Simulation summary

When tetragonal strontium nickel molybdate is calculated with r²SCAN+U, the volume is 12.2 Å³ per atom. In the lab, it shows a volume of 12.16 Å³/atom (diffraction).
When Ni2ZnGa (Fm-3m) is calculated with r2SCAN, the volume is 11.7 Å³ per atom.
When Fe3Ga2Si2 (I4/mmm) is calculated with r2SCAN, the volume is 11.8 Å³ per atom.
When Fe7Os (Im-3m) is calculated with r2SCAN, the volume is 12.2 Å³ per atom.
We ran r²SCANh on Cs3In2I7 (C2/m) and found that its volume is 57.8 Å³ per atom.
When Sc23Al40PO96 (C222) is calculated with r2SCAN, the volume is 9.9 Å³ per atom.
When ScRhAl5 (P4/mmm) is calculated with MS2, the volume is 16.8 Å³ per atom.
When Na4CuTeO6 (C2/c) is calculated with r2SCAN, the volume is 11.8 Å³ per atom.